monoclinic Ag₂GeS₃SeZn (Cm) by r2SCAN (remark: without LO-TO splitting) → ω_max(Γ) 367 cm^-1
tetragonal CaCu₂Se₄Si (I4̄2m) by PBEsol+U+D4 → atomic volume 22 Å³ per atom
tetragonal Hf₅Pd (P4/mmm) by PBEsol → ρ 13.68 g/cm3, mean NN distance 2.971 Å, unit-cell edge length a 3.161 Å, c lattice constant 12.13 Å, average distance from the Hf site to its 12 nearest neighbors 3.087 Å
PbZnTe2 (P-4m2) by EV93 → directionally averaged hole effective mass (harmonic mean) 0.566 mₑ
L12-ordered CoNi₃ by LDA → computed band gap 0.0 eV
Zn2SnSiSbAs3 (P1) by PBEsol → atomic volume 24 Å³ per atom
Sc2Se3 (R-3) by r2SCAN → ρ 4.401 g/cm3, mean NN distance 2.678 Å, unit-cell edge length a 6.690 Å, c lattice constant 19.09 Å, average distance from the Se site to its 4 nearest neighbors 2.710 Å [lab value: Sc2Se3 (Sc2S3 type, orthorhombic, Fddd): density 4.55 g/cm³ (298 K)]
orthorhombic BrCl₃In₂Se (Fmm2) by SCAN+rVV10 → atomic volume 31 Å³ per atom
monoclinic Al₂BiGa₂Sb₃ (C2) by PET-MAD-S 1.6 (machine-learned potential) → atomic volume 30 Å³ per atom
monoclinic Mo₂Ni₆Ru₃W (C2/m), -3.6% (001) biaxial strain, out-of-plane dimension fixed by HSE06 → computed band gap 0.0 eV
rhombohedral lutetium(III) sulfide (R3̄) by r2SCAN → softest optical mode frequency at q = 0 (negative if unstable) 71.58 cm^-1, mean high-frequency relative permittivity 5.492, long-wavelength refractive index n_∞ averaged over polarisation directions 2.344, birefringence (n_e − n_o) -0.123
rhombohedral AlInMgO₄ (R3m), +2% [0001] uniaxial strain, lateral dimensions fixed by r2SCAN50 → computed band gap 7.5 eV
YLaRu2Sn2 (P4mm), on the lattice of CaLaRu2Sn2 by PBEsol → near-Fermi-level density of states (DOS, window half-width ≈ 0.2 eV) 0.738 states/eV per atom, intraband plasma frequency ω_p (isotropic average) 2.659 eV, ħω_p,ab 2.768 eV, unscreened plasma frequency along c 2.429 eV, bulk resistivity × MFP, directional mean 21.45 10⁻¹⁶ Ω m², basal-plane resistivity scaling figure of merit (ρ_0λ) 19.05 10⁻¹⁶ Ω m²
rhombohedral AgBr₂Cs (R3̄m) by LDA → CBM effective mass 0.28 mₑ
cubic niobium(II) oxide (Pm3̄m), +1% [111] uniaxial strain, lateral dimensions fixed by LDA → computed band gap 0.0 eV [lab value: unstrained NbO (Pm-3m): band gap 0 eV (a metal, no gap)]
trigonal ordered GeS₁.₂₅Te₀.₇₅ (P3m1) by HSE06 → computed band gap 0.0 eV